First-principles data

* HfSiC2 (space group Pmn21): PET-MAD-S 1.6 (machine-learned potential) volume 11.5 Å³ per atom
* TiAu2Ga (space group Fm-3m): DFT-r2SCAN volume 16.6 Å³ per atom
* Cu2MnSiS3Te (space group Cm): HISS (remark: not the ground state) volume 20.7 Å³ per atom
* lanthanum(III) selenide (La2Se3) (space group R-3c): DFT-PBEsol volume 32.3 Å³ per atom
* K2AcScSe4 (space group P2/m): DFT-PBEsol volume 29.5 Å³ per atom
* Ba3In2As4 (space group C2/c): DFT-r2SCAN volume 32.7 Å³ per atom
* Pt5ZnAl2 (space group Cmmm): SevenNet-l3i5 (machine-learned potential) volume 14.8 Å³ per atom
* Ba2TaO4 (space group I4/mmm), at 2 gigapascals: DFT-HSE06 volume 15.7 Å³ per atom
* 2H-tungsten disulfide, at 4.5 gigapascals: rev-vdW-DF2 volume 16.8 Å³ per atom [observed: WS2 (P63/mmc) at ambient pressure: volume 17.68 Å³/atom (diffraction)]
* IrNi5 (space group Cmmm): DFT-HSE06 (remark: doubtful: the cell isn't fully relaxed) volume 11.9 Å³ per atom
* HfIrAuIn (space group F-43m): rSCAN volume 18.1 Å³ per atom
* ordered Zn0.25Cd0.75S0.5Se0.5 (space group R3m): r2SCAN+rVV10 volume 20.3 Å³ per atom
* KAgF6 (space group R-3m): SCAN+rVV10 volume 14.0 Å³ per atom
* La2Au4Zn2GaSn (space group C222): DFT-PBEsol volume 21.2 Å³ per atom
* BaMgRh2N2 (space group P4/mmm): WC volume 17.9 Å³ per atom
* TiIrCu4 (space group F-43m): r2SCAN-L volume 12.7 Å³ per atom
* InNbCu4 (space group F-43m): optB88-vdW (remark: doubtful: a missing or small moment may come from starting with too little spin, or none) volume 14.4 Å³ per atom
* Zn2InSb2 (space group P-3m1): PET-OMat-S (machine-learned potential) volume 26.2 Å³ per atom
* SrMg3Cu2 (space group P6/mmm): PET-OMat-S (machine-learned potential) volume 22.3 Å³ per atom
* ordered IrBiSe0.75S0.25 (space group R3): DFT-HSE06 volume 20.5 Å³ per atom
* AuIn (space group P-1): PBEsol+D3(BJ) volume 20.0 Å³ per atom
* TiCuAl4 (space group Amm2): SevenNet-l3i5 (machine-learned potential) volume 15.2 Å³ per atom
* Mn3Co4Sn (space group I4/mmm): PET-OMat-S (machine-learned potential) volume 12.4 Å³ per atom
* cesium hexafluoroosmate(V) (CsOsF6) (space group R-3): vdW-DF-cx volume 18.2 Å³ per atom
* Ta3RuV2N6 (space group P-6): DFT-r2SCAN volume 10.6 Å³ per atom
* magnesium orthotitanate (Mg2TiO4) (space group P-3m1): DFT-PBEsol volume 11.3 Å³ per atom
* MgTi2O4 (space group Cmcm): SOGGA11 volume 9.9 Å³ per atom
* GeSi5C2 (space group Pmm2), +3.6% uniaxial strain along [100]: HISS volume 14.9 Å³ per atom
* Al4N2AsSb (space group Pmm2): DFT-PBEsol volume 16.5 Å³ per atom
* GaS (space group R-3m): rev-vdW-DF2 volume 21.9 Å³ per atom [observed: GaS (P63/mmc): volume 21.57 Å³/atom (diffraction)]
* BeZn3Se4 (space group R3m): DFT-r2SCAN volume 21.4 Å³ per atom
* LiRhS2 (space group P-3m1): DFT-HSE06 volume 15.6 Å³ per atom